Simulation summary

sodium sulfide Na₂S (space group P6₃/mmc, #194), pressure: 8 GPa; PBEsol+D3(BJ); mean electron mass: 0.26 m_e
Gd₁₂Mn₆Sn intermetallic (space group Im3̄, #204); PBE+U; volume: 26 Å³/atom
NaHS (space group P2₁/m, #11), shear strain of +5.4% between the [001] and [010] directions; GW (G₀W₀@PBE); calculated smallest direct gap: 5.246 eV
InGaSbAs (space group R3m, #160); r2SCAN; density of states at the Fermi level: 0.063 states/eV per atom
Al₂NP (space group P3m1, #156); rVV10; calculated band gap: 0.0 eV
calcite-type GaBO₃ (space group R3̄c, #167); r2SCAN; lattice constant a: 4.582 Å; lattice constant c: 14.21 Å; density: 4.955 g/cm³; mean distance to the nearest neighbour: 1.502 Å; shortest distance from Ga to its first shell of neighbours: 1.996 Å; longest distance from Ga to its first shell of neighbours: 1.996 Å; vs measured: a = 4.566, c = 14.176 Å (100 K, diffraction)
lead selenide PbSe (space group Fm3̄m, #225), constrained to the PbS lattice; PET-OMat-S (machine-learned potential); bulk modulus: 67 GPa; vs measured: unstrained PbSe (cubic, Fm-3m): bulk modulus = 54 GPa (from single-crystal elastic constants)
Al₂AsP (space group P4̄m2, #115), -3% uniaxial deformation along [001]; PBE0@PBE; calculated band gap: 2.4 eV
VSTe (space group P3̄m1, #164); PBE+D3(BJ); volume: 20 Å³/atom
Ti₂MoFe intermetallic (space group P2/m, #10); PBE; net moment: 0.1 μB/atom
indium aluminum phosphide In₂Al₅P₇ (space group R3m, #160); GFN1-xTB (tight binding); lowest optical phonon at the zone centre (negative if imaginary): 32.65 cm⁻¹
MgSiO₃ (space group R3c, #161), +1.2% equibiaxial strain in (0001); WC; mean electron mass: 0.41 m_e
In3Al3N4P2 (space group P3m1), at 9 GPa; LDA; density of states within about 0.4 eV of the Fermi level: 0.098 states/eV per atom
Co₅Ni₂Cu intermetallic (space group P3m1, #156), constrained to the Co₅Ag₂Cu lattice; PBEsol; net moment: 1.2 μB/atom
potassium magnesium antimonide KMgSb (space group P4/nmm, #129), -3% equibiaxial strain in (001); PBEsol (remark: doubtful); hole mass (harmonic mean over directions): 0.473 m_e
calcium indium arsenide Ca₂In₃As₃ (space group P4mm, #99); PBEsol; volume: 23 Å³/atom
tungsten chromium oxide WCrO₆ (space group P4/nmm, #129), constrained to the WMoO₆ lattice; LDA (remark: doubtful); density of states within about 0.4 eV of the Fermi level: 0.163 states/eV per atom
27R-SiC, +2.4% equibiaxial strain in (0001); GFN1-xTB (tight binding); mean electron mass: 0.59 m_e; vs measured: unstrained SiC (phase not stated): electron mass = 0.6 m_e (mean value)
Ca₂NH (space group P6̄m2, #187), pressure: 6 GPa; LAK; hole mass (harmonic mean over directions): 1.410 m_e
BiSbSeTe₂, 2D sheet, uniaxially strained by +3% along a shortest lattice vector, transverse dimensions unchanged; PBEsol; calculated band gap: 0.5 eV
MnFePtNi intermetallic (space group Pmmm, #47); WC (remark: not the ground state); density of states within about 0.2 eV of the Fermi level: 1.109 states/eV per atom; mean Fermi velocity: 2.955 10⁵ m/s; spin polarisation near the Fermi level: 29.98 %; largest spin moment on one atom: 2.511 μB
lithium aluminum oxide LiAlO₂ (space group P4₁2₁2, #92); LDA; volume: 10 Å³/atom; vs measured: volume = 10.52 Å³/atom (diffraction)
hafnium tantalum titanium silicide HfTaTi₂Si₄ (space group Pmmm, #47); r2SCAN; density of states within about 0.2 eV of the Fermi level: 0.522 states/eV per atom
HgGaSSe, 2D sheet; PBE; density of states within about 0.2 eV of the Fermi level: 0.363 states/eV per atom